Compound  Symmetry  Functional  Average volume per atom [Å3/atom]  observed
tetragonal Hf3ZrO8  P-42m  DFT (PBEsol)  11.0  -
trigonal LiBe11NbO13  P3m1  DFT (r2SCAN)  7.3  -
PbYBi3Si3O13  P63  DFT (r2SCAN)  13.8  -
monoclinic Eu2SiO4  P2_1/c  DFT (r2SCAN)  13.8  Eu2SiO4 (Pnma): volume = 14.10 Å³/atom (diffraction)
orthorhombic TiMo3N4  Fmm2  DFT (r2SCAN)  9.9  -
monoclinic PrFeO4  P2_1/c  DFT (r2SCAN)  11.6  -
fluorite CaF2  -  DFT (r2SCAN)  13.4  volume = 13.59 Å³/atom (diffraction)
YCdScO4  Pnma  DFT (r2SCAN)  12.5  -